Computed values

Tl<sub>2</sub>YCuCl<sub>6</sub> [#146]; r2SCAN+rVV10; average volume per atom: 26.8 Å3/atom
alpha-lithium aluminium oxide; r²SCAN; ion-clamped dielectric constant (r²SCAN): 2.91
HfO2: monoclinic HfO2 with 1 Cu, 1 F and 1 H added, and 1 O removed, in charge state +1, structure 1bc4ba; our DFT code (PBEsol); energy referenced to the starting point: -1.66 eV
potassium tetrachloroborate (KBCl<sub>4</sub>) [#4]; r2SCAN+rVV10; net magnetic moment μ: 0.00 μ_B/atom
Si: the Si(001) surface with 1 Ge and 2 Si added, structure 7b0615; our DFT code (PBEsol); energy referenced to the starting point: 0.44 eV
SrSnS<sub>2</sub> [#11]; r2SCAN+rVV10; average volume per atom: 26.2 Å3/atom
BaTh3Au2 [P4/mmm, #123]; r²SCAN; net magnetic moment μ: 0.00 μ_B/atom
ordered W<sub>0.5</sub>Mo<sub>0.5</sub>C [#187]; r²SCAN; ρ<sub>calc</sub>: 12.15 g/cm³; decomposition energy ΔE<sub>d</sub> (compound minus competing phases): 2 meV atom⁻¹; cohesive energy per atom: 7.37 eV/atom; N(E<sub>F</sub>): 0.17 per eV per atom
beta-molybdenum diboride [#166]; r²SCAN; average volume per atom: 9.1 Å3/atom; vs lab value: MoB2 (P6/mmm): volume 8.27 Å³/atom (diffraction)
CaAl<sub>2</sub>ThO<sub>6</sub> [#26]; DD-r2SCANH with spin-orbit coupling; E<sub>g</sub>^dir − E<sub>g</sub> (DD-r2SCANH): 0.06 eV
(10-17) Ba<sub>3</sub>Si<sub>4</sub>H<sub>2</sub> surface [#166]; r2SCAN+rVV10; surface energy: 0.52 J/m²
terbium trialuminide (TbAl<sub>3</sub>) [#221], hydrogen interstitial (H<sub>i</sub>); r²SCAN (remark: 4f moments left out); binding energy of a single interstitial H atom: -0.52 eV; effective volume of one added hydrogen atom: 4.4 Å³; change in total magnetization of the cell upon insertion of one H atom: 0.00 μB
B2 caesium chloride, ion: Cl, by: vacancy, directions: 3; r2SCAN+rVV10 (on a learned potential's structures, which DFT didn't relax again where its forces were small, with any size correction from that potential's own relaxations); activation barrier for chlorine vacancy migration in three dimensions: 0.48 eV
PbFCl-type CaHCl [P4/nmm]; r²SCAN; average volume per atom: 16.7 Å3/atom; vs lab value: volume 16.96 Å³/atom (diffraction)
SmNi2Si2 [I4/mmm], (103) surface; PET-MAD; N<sub>2</sub> dissociation TS energy from a machine-learning potential on structures it optimized: 0.84 eV; non-dissociative N<sub>2</sub> adsorption energy for structures optimised and evaluated with a machine-learning interatomic potential: -0.59 eV; N<sub>2</sub> dissociation final-state energy E<sub>FS</sub> (adjacent fragments, ML potential energies and geometries): -1.34 eV
Pt<sub>2</sub>Ge [#62]; r²SCAN; average volume per atom: 15.6 Å3/atom
10^17.35 cm⁻³ Mg-doped GaP from growth at 1000 °C and anion share 0.94; our DFT code (r2SCAN); log10 of the hole concentration in cm⁻³: 17.31; acceptor level above the valence band maximum: 0.0392 eV; dopant supersaturation: -0.405 eV
HgCd<sub>2</sub>Br<sub>6</sub> [#166]; r2SCAN+rVV10; heat of formation: -0.87 eV/atom
AuPbSn [P63mc]; r2SCAN+rVV10; heat of formation: 0.03 eV/atom
palladium deposited at 0.1 monolayers per second on the (100) face of palladium at 480 K and +2% strain; VASP (PBE); E<sub>diff</sub> (terrace): 0.761 eV; log₁₀ of the nucleation density in islands/cm²: 12.26; uncovered fraction of the seed surface after depositing 1 ML: 22.5 %; fraction exchanged into the seed: 0.0 %
Sc<sub>2</sub>SiI<sub>2</sub> [#166]; r2SCAN+rVV10; heat of formation: -1.16 eV/atom
0.95-micron-thick Ga<sub>2</sub>AsP with 1E15/cm³ doping; VASP (mBJ); BV: 44.9 V; electron ionisation threshold energy: 3.16 eV; electron drift velocity v<sub>n</sub> at electrical breakdown: 0.570 10⁷ cm/s
SrCuScTe<sub>3</sub> [#63]; r2SCAN+rVV10; average volume per atom: 27.5 Å3/atom
Mg<sub>2</sub>SnSe<sub>4</sub> [#82]; r2SCAN+rVV10; ρ<sub>calc</sub>: 4.17 g/cm³; cohesive energy per atom: 3.53 eV/atom
AlB2-type ThAl<sub>2</sub>; r²SCAN; ρ<sub>calc</sub>: 6.75 g/cm³; cohesive energy per atom: 4.88 eV/atom; N(E<sub>F</sub>): 0.153 per eV per atom; vs lab value: density 6.822 g/cm³ (X-ray density)
Na<sub>2</sub>ErI<sub>4</sub>F [#71]; r²SCAN; average volume per atom: 37.5 Å3/atom
TlBi(AsO4)2 [I-4m2]; r2SCAN+rVV10; net magnetic moment μ: 0.00 μ_B/atom
SrIF [Pnma]; r²SCAN; heat of formation: -3.10 eV/atom
barium dihydroxide (Ba(OH)<sub>2</sub>) [#5]; HSE06; calculated E<sub>g</sub>: 6.10 eV
BaPd2As2 [I4/mmm]; r²SCAN; heat of formation: -0.85 eV/atom
Sr2Pd6Sb [C2/m], (100) surface; r²SCAN; WF: 3.48 eV
(0001) CsPd<sub>2</sub>Pb<sub>3</sub> surface [#187]; r2SCAN+rVV10; surface energy: 0.21 J/m²